{"formula": "WMoS4", "case": "sheet, +2% uniaxial strain along a shortest lattice vector, other dimensions held", "xc": "WC", "calculated minimum direct band gap [eV]": 1.713}
{"formula": "Mn2NiZnAl4", "sg": "Pmmm", "xc": "LDA", "density of states within about 0.2 eV of the Fermi energy [states/eV per atom]": 0.447, "spin polarization around the Fermi energy [%]": 2.81, "largest atomic spin magnetic moment [μ_B]": 2.685}
{"formula": "BaCdF4", "sg": "R-3m", "xc": "HSE06", "calculated energy gap [eV]": 5.99}
{"formula": "wurtzite CuCl", "sg": "P63mc", "experiment": "CuCl (F-43m): band gap 3.31 eV", "xc": "B3LYP", "calculated minimum direct band gap [eV]": 2.006}
{"formula": "ordered CdS0.5Te0.5", "sg": "P-4m2, tetragonal", "case": "under biaxial strain of +1.5% in the (110) plane, other dimensions fixed", "xc": "PET-OMat-S (machine-learned potential)", "remark": "without LO-TO splitting", "highest Γ-point phonon frequency [cm⁻¹]": 210}
{"formula": "Sn2SSe", "sg": "R-3m", "case": "R-3m order with 38% unlike pairs", "xc": "PBEsol", "E − E(R-3m order, 12% unlike pairs) [meV/atom]": 0.045}
{"formula": "ordered GaP0.75As0.25", "sg": "Amm2, orthorhombic", "xc": "LDA", "directionally averaged hole effective mass (harmonic mean) [m0]": 0.175}
{"formula": "ordered Si2.5Ge0.5N4", "sg": "Pm, monoclinic", "case": "+1% equibiaxial strain in (001)", "xc": "GFN1-xTB (tight binding)", "directionally averaged hole effective mass (harmonic mean) [m0]": 1.837, "total energy per atom referenced to zero strain [meV/atom]": 2.287, "average in-plane stress (tensile positive) [GPa]": 3.144}
{"formula": "InSc2N3", "sg": "P-3m1, trigonal", "xc": "PBEsol", "effective mass of electrons [m0]": 0.51}
{"formula": "Zn4Cu2AuCo", "sg": "Pmmm, orthorhombic", "xc": "WC", "density of states within about 0.2 eV of the Fermi energy [states/eV per atom]": 0.440}
{"formula": "Sr4As2O", "sg": "I4/mmm, tetragonal", "case": "+3% strain along the [110] axis, no transverse cell relaxation", "xc": "PET-OMAD-S (machine-learned potential)", "total energy per atom referenced to zero strain [meV/atom]": 6.762, "uniaxial stress (tension positive) [GPa]": 2.616}
{"formula": "InPd2Sb", "sg": "Pmma, orthorhombic", "xc": "PBE", "volume per atom [Å^3/atom]": 19.6}
{"formula": "Co", "sg": "Fm-3m, cubic", "case": "uniaxially strained by +1% along [111]", "experiment": "unstrained Co (Fm-3m): volume 11.13 Å³/atom (291 K, diffraction)", "xc": "SevenNet-l3i5 (machine-learned potential)", "volume per atom [Å^3/atom]": 11.0}
{"formula": "ordered Zr0.5Ti0.5O2", "sg": "Cmmm, orthorhombic", "case": "uniaxially strained by +2% along [100]", "xc": "vdW-DF", "volume per atom [Å^3/atom]": 12.3}
{"formula": "α-cristobalite SiO2", "sg": "P4_12_12, tetragonal", "case": "+2.4% strain along the [100] axis, no transverse cell relaxation", "xc": "PET-MAD-S 1.6+D3(BJ) (machine-learned potential)", "total energy per atom referenced to zero strain [meV/atom]": 1.543, "uniaxial stress (tension positive) [GPa]": 1.461}
{"formula": "Ga2Al2P3As", "sg": "Pm, monoclinic", "case": "pressurized to 2 GPa", "xc": "PET-MAD-S 1.6 (machine-learned potential)", "volume per atom [Å^3/atom]": 20.5}
{"formula": "Nb4HfN5", "sg": "I4/m, tetragonal", "xc": "PET-OMAD-S (machine-learned potential)", "compression modulus [GPa]": 283}
{"formula": "Al2Mo", "sg": "I4_1/amd, tetragonal", "xc": "PET-OMAD-S (machine-learned potential)", "lowest zone-center optical phonon frequency (negative if imaginary) [cm⁻¹]": 105.2}
{"formula": "TiGa2O5", "sg": "C2/c, monoclinic", "case": "+1.6% strain along the [010] axis, no transverse cell relaxation", "xc": "PBE", "total energy per atom referenced to zero strain [meV/atom]": 2.363, "uniaxial stress (tension positive) [GPa]": 4.869}
{"formula": "ordered Mg0.25Hg0.75Te", "sg": "Cm, monoclinic", "xc": "MACE-MPA-0 (machine-learned potential)", "formation energy [eV/atom]": -0.36}
{"formula": "WSnO5", "sg": "Pm, monoclinic", "case": "-1.6% equibiaxial strain in (001)", "xc": "PBEsol", "lattice parameter along the a axis [Å]": 3.728, "b [Å]": 3.706, "lattice parameter c [Å]": 6.734, "theoretical density [g/cm³]": 6.867, "mean NN distance [Å]": 1.884, "minimum first-shell distance around O [Å]": 1.785}
{"formula": "HgAu2SiTe4", "sg": "I-42m, tetragonal", "xc": "PBEsol", "volume per atom [Å^3/atom]": 30.2}
{"formula": "Heusler ZrCo2Sn", "sg": "Fm-3m", "xc": "MACE-MPA-0 (machine-learned potential)", "longitudinal wave velocity of the polycrystalline aggregate [km/s]": 5.184, "transverse elastic wave velocity in the polycrystal [km/s]": 2.669, "Debye temperature ΘD from the average sound velocity [K]": 358.0}
{"formula": "ordered Sb2Se0.5Te2.5", "sg": "P1, triclinic", "xc": "PET-OMat-S+D3(BJ) (machine-learned potential)", "volume per atom [Å^3/atom]": 30.8}